Within PBEsol+D3(BJ), the (110) surface of Li2CaSi [P4/mmm] (10.0 Å film) is found to have a theoretical band gap of 0.0 eV.

Within LAK, the (11-20) surface of RbAsF6 [R-3] (3.8 Å film) is found to have a theoretical band gap of 7.0 eV.

Within r2SCAN, Sc3In3Ga2BAl3N12 [P3] is found to have a theoretical band gap of 1.6 eV.

ZnLiKS₂ (100) [I4̄m2] (7.8 Å slab) was studied in PBEsol+D3(BJ), where its theoretical band gap equals 2.6 eV.

In the lab, bulk Pd2LaGe2 (I4/mmm) shows a band gap of 0 eV (a metal, no gap). Within PBEsol+SOC, Pd₂LaGe₂ (100) [I4/mmm] (8.8 Å slab) is found to have a theoretical band gap of 0.0 eV.

As measured, bulk Cd (phase not stated) has a band gap of 0 eV (metallic, no gap). The (111) surface plane of cadmium (Cd) [Fm3̄m] (12.6 Å slab) was studied in PBEsol, where its theoretical band gap equals 0.0 eV.

GaIn₃N₄ (112̄0) [R3m] (8.6 Å slab) was studied in HSE06, where its theoretical band gap equals 1.3 eV.

Ga2Al3As5 [R3m] was studied in HSE06, where its theoretical band gap equals 1.7 eV.

The (110) surface plane of sodium hydride (NaH) [Fm3̄m] (6.8 Å slab) was studied in PBE0@PBE, where its theoretical band gap equals 4.6 eV.

Within HSEsol, Cs2PbSnICl5 [Pmmm] is found to have a theoretical band gap of 1.8 eV.

The (110) surface of GeSiO4 [I41md] (8.6 Å film) was studied in PBE0, where its theoretical band gap equals 5.7 eV.

In₂PAs (110) [I4̄2d] (17.2 Å slab) was studied in HSE06+D3(BJ), where its theoretical band gap equals 1.2 eV.

Te₅Se (100) [P2] (11.6 Å slab) was studied in HSE06@PBE, where its theoretical band gap equals 0.7 eV.

Within HSE06, BiSbP₂O₈ [Pm] is found to have a theoretical band gap of 5.0 eV.

Zr₂SrBaO₆ (100) [I4̄2m] (8.8 Å slab) was studied in PBE, where its theoretical band gap equals 3.6 eV.

Sn₂ZrS₃Se₃ [Cm] was studied in PBE0@PBE, where its theoretical band gap equals 1.8 eV.

Measurements on Bi2S3 (Pnma) find a band gap of 1.3 eV (298 K). Within GW (G₀W₀@PBE), Bi2S3 [C2/m] is found to have a theoretical band gap of 1.1 eV.

In experiments on bulk PdSi (B31, Pnma), the band gap is 0 eV (a metal, no gap). Within r2SCAN, the (001) surface plane of palladium monosilicide (PdSi) [P2₁3] (4.9 Å slab) is found to have a theoretical band gap of 0.0 eV.

InRbS₂ (110) [I4̄2d] (5.2 Å slab) was studied in HSE06@PBE, where its theoretical band gap equals 3.7 eV.

In the lab, NaO3Br (P213) shows an optical gap of 4.85 eV (single crystal, fundamental absorption, indirect transitions, optical absorption). NaO₃Br [P2₁3] was studied in HSE03, where its theoretical band gap equals 5.8 eV.

A (001) slab of AgBaO₂ (ca. 9 Å thick, in the ordered crystal's own setting, outermost Ba sites occupied by K) was studied in HSEsol, where its theoretical band gap equals 0.0 eV.

Experimentally, GeBi2Te4 (R-3m) has a band gap of 0.2 eV. Within HSE06, GeBi₂Te₄ [R3̄m] is found to have a theoretical band gap of 0.9 eV.

Within PBE, Ti₂HfGeO₈ [C222] is found to have a theoretical band gap of 2.3 eV.

Sc₂AlN₃ [I4/mmm] was studied in LDA (remark: doubtful: the gap is so narrow that the bands may be crossed or inverted), where its theoretical band gap equals 0.1 eV.